HgRh2Nb in Fmmm, orthorhombic | DFT-PBEsol | volume: 15.6 Å^3/atom
PbSn5C4Ge2 in P1, triclinic | rev-vdW-DF2 | density of states within about 0.4 eV of the Fermi energy: 0.107 states/eV per atom
inverse Heusler SnRuMn2 in F-43m, cubic | DFT-PBEsol (remark: doubtful) | net magnetization: 0.50 μB/atom
GaInSSe2 in Cc, monoclinic, under biaxial strain of -1.5% in the (010) plane | DFT-PBEsol (remark: without LO-TO splitting) | top zone-centre optical mode: 371 cm-1
GaCo2LiO4 in I-42m, tetragonal | DFT-HSE06 (remark: not the ground state) | density: 4.688 g/cm³ | nearest-neighbor distance averaged over all atoms: 1.904 Å | cell parameter a: 4.519 Å | unit cell dimension c: 8.967 Å | avg. NN distance at the Co site (4 neighbors): 1.979 Å
ZrTe2 in R-3m, -1% biaxial strain in the (0001) plane | HSE06+D3(BJ) | calculated Eg: 0.00 eV
Hf3RuN4 in Cmmm, on the lattice of Hf3TiN4 | r2SCAN+rVV10 | density of states within about 0.2 eV of the Fermi energy: 0.595 states/eV per atom
SnSr2Ba3S6 in C2, monoclinic | r2SCAN+rVV10+SOC | volume: 29.6 Å^3/atom
rock-salt ScS in Fm-3m, cubic | M06-SX | calculated Eg: 0.00 eV; vs observed: band gap = 0 eV (a metal, no gap)
SnCeO4 in P4/mmm, tetragonal, 1:1 superlattice | DFT-r2SCAN | volume: 12.2 Å^3/atom
Cd2KCsCl4Br2 in I4/mmm, tetragonal | DFT-HSE06 | S-wave velocity of the polycrystalline material: 1.903 km s⁻¹ | elastic Debye temperature θD: 202.4 K
AuRb2I in R-3m, rhombohedral | DFT-PBEsol | ΔEf: -0.83 eV/atom
ordered In0.6Al0.4Sb in I-4m2, tetragonal | DFT-HSE06 | calculated smallest direct gap: 0.956 eV
CuLiLa2Si2 in P-6m2, hexagonal | r2SCAN+D4 | density of states within about 0.2 eV of the Fermi energy: 0.147 states/eV per atom
Zn2Au2Ba3As4 in P-3m1, trigonal, -1.5% uniaxial deformation along [1-100] | BEEF-vdW | volume: 27.3 Å^3/atom
RuRh3Al4 in P4/mmm, on the lattice of RuCo3Al4 | OFR2 | density of states within about 0.2 eV of the Fermi energy: 0.186 states/eV per atom
AlZnLa in C2/m, monoclinic | DFT-PBEsol | density of states within about 0.2 eV of the Fermi energy: 0.729 states/eV per atom | orientation-averaged ρλ product: 17.16 10⁻¹⁶ Ω m²
PdPt7Ge2 in Cm | DFT (LDA) (remark: doubtful) | density of states within about 0.2 eV of the Fermi energy: 0.580 states/eV per atom
Ni2PdMn in P4/mmm, tetragonal | DFT-PBEsol | C12: 148.9 GPa | C13: 153.7 GPa | C33: 266.6 GPa | C44: 134.9 GPa | largest local spin magnetic moment μ_spin: 3.376 μ_B | Voigt-Reuss-Hill Poisson ratio ν_VRH: 0.286
Li3WO3F3 in R3 | DFT-PBEsol (remark: doubtful) | CBM effective mass: 5.12 m0
PoGa2S4 in I4/m, +2.4% biaxial strain in the (001) plane | DFT-r2SCAN | ε(0): 13.0
ZnPd2V in Fmmm, orthorhombic | PET-OMat-S (machine-learned potential) | ΔEf: -0.31 eV/atom
CdGePAs in I212121, orthorhombic | DFT-r2SCAN | frequency of the lowest Γ-point optical mode (negative values denote imaginary frequencies): 54.30 cm-1 | mean κ_lat (T = 300 K): 8.884 W m⁻¹ K⁻¹ | mean phonon thermal conductivity κph at room temperature, excluding phonon-isotope scattering: 9.067 W m⁻¹ K⁻¹
V2Cs2Br5Cl in Amm2, orthorhombic | DFT-r2SCAN (remark: not the ground state) | volume: 32.0 Å^3/atom
scheelite-type WBaO4 in I41/a, tetragonal | DFT-r2SCAN | ε(0): 8.7; vs observed: static permittivity = 8.4 (powder, microwave permittivity measurement)
ReMoTiS6 in Cm, monoclinic, P = 4.5 GPa | BEEF-vdW | volume: 17.2 Å^3/atom
ordered Ti0.5Zr0.5Ni in Amm2, orthorhombic | WC (remark: doubtful: it includes the strain energy of another functional's geometry) | ΔEf: -0.41 eV/atom
SnHf2Sb3 in P-4m2, tetragonal, under biaxial strain of +2.25% in the (100) plane | DFT-HSE06 | volume: 24.2 Å^3/atom
PbHg2Sn3S6 in P-31m, trigonal | DFT-r2SCAN | density of states within about 0.4 eV of the Fermi energy: 0.263 states/eV per atom | ω_max(Γ) of the simulation cell: 292.1 cm-1
CdPb3SSe3 in R3m, rhombohedral | DFT-PBEsol | calculated Eg: 0.39 eV
CdLaMg4 in P4/mmm, tetragonal | DFT-HSE06 | frequency of the lowest Γ-point optical mode (negative values denote imaginary frequencies): 64.39 cm-1
SrNi2Si2 in I4/mmm | BEEF-vdW | density of states within about 0.4 eV of the Fermi energy: 0.639 states/eV per atom